Calculated properties

Formula & Space group & Case & Functional & Remark & Average volume per atom [Å3/atom] & measured \\
\hline
GaCoAu4 & Cmmm, No. 65 & - & r²SCAN & - & 16 & - \\
CoAg2SiTe4 & I-42m, No. 121 & +0.8% (001) biaxial strain & r²SCAN & - & 29 & - \\
CdMgS2 & P4/mmm, No. 123 & at p = 12 GPa & HSE & - & 17 & - \\
GaBa2O4 & I4/mmm, No. 139 & - & HSE & - & 15 & - \\
Gd2Si2O7 & C2/m, No. 12 & - & HSE & - & 13 & Gd2Si2O7 (P-1): volume = 12.29 Å³/atom (diffraction) \\
Ni7FeB4 & Cmm2, No. 35 & - & HSE & doubtful & 9 & - \\
InAu2PdCo & P3m1, No. 156 & +1% [0001] uniaxial strain & HSE & - & 19 & - \\
SiSb4Se7 & P-3m1 & - & optB88-vdW & - & 27 & - \\
HfTa6Nb2 & P-3m1 & - & r²SCAN & - & 18 & - \\
AlIn2YN4 & I4/mmm, No. 139 & - & PET-MAD-S 1.6 (machine-learned potential) & - & 12 & - \\
Ga2Ni4ZrHf3Sb2 & C2, No. 5 & -2.4% [001] uniaxial strain & SevenNet-0 (machine-learned potential) & - & 18 & - \\
Cu2HgSbS4 & I-42m, No. 121 & - & N12 & - & 22 & - \\
δ-SnAu & - & -1.5% [0001] uniaxial strain & r²SCAN & - & 23 & unstrained SnAu (P63/mmc): volume = 22.35 Å³/atom (diffraction) \\
Bi3Mg4K & P4/mmm, No. 123 & - & r2SCAN+D3(BJ) & - & 31 & - \\
HfAsO4F & C2/m, No. 12 & - & r²SCAN & - & 13 & - \\
Ga2CdMgBa & F222, No. 22 & - & r²SCAN & - & 25 & - \\
Zn3HgSTe3 & R3m, No. 160 & - & PET-MAD-S 1.6 (machine-learned potential) & - & 28 & - \\
Cu2Sc2GeSiSb2 & P-4m2, No. 115 & - & r2SCAN+SOC & - & 18 & - \\
SnCdAs2 & Ama2, No. 40 & +0.75% (001) biaxial strain & GGA-PBEsol & - & 28 & - \\
RuTa7 & Im-3m, No. 229 & - & HSE & - & 17 & - \\
Al2Hf5N3 & R-3m, No. 166 & -1% [11-20] uniaxial strain & GGA-PBEsol & - & 15 & - \\
W2V6Ti3Ta & R-3m, No. 166 & R-3m configuration, 50% heteroatomic pairs & GGA-PBEsol & - & 15 & - \\
LaCoIr & Imma & at 10 GPa & MACE-MPA-0 (machine-learned potential) & - & 17 & - \\
PtMgO3 & P6322, No. 182 & - & r2SCAN+D3(BJ) & - & 11 & - \\
In5BN5P & Cm, No. 8 & - & SevenNet-0 (machine-learned potential) & - & 16 & - \\
beta-Pu2O3 & - & +2.4% [11-20] uniaxial strain & r²SCAN & - & 15 & unstrained Pu2O3 (P-3m1): volume = 15.21 Å³/atom (diffraction) \\
HfScMg & I4mm, No. 107 & - & WC & - & 22 & - \\
CuNi2 & P-3m1, No. 164 & +0.75% (0001) biaxial strain & EAM (force field) & - & 11 & - \\
MoTiGe & Pnma, No. 62 & at p = 2.5 GPa & OFR2 & - & 15 & - \\
Co4MgCa & F-43m, No. 216 & - & r2SCAN-L & - & 14 & - \\
ZnRh3La2 & R-3m, No. 166 & - & r²SCAN & - & 19 & - \\
WTiO5 & Pmc21, No. 26 & -0.75% [100] uniaxial strain & GGA-PBEsol & - & 16 & - \\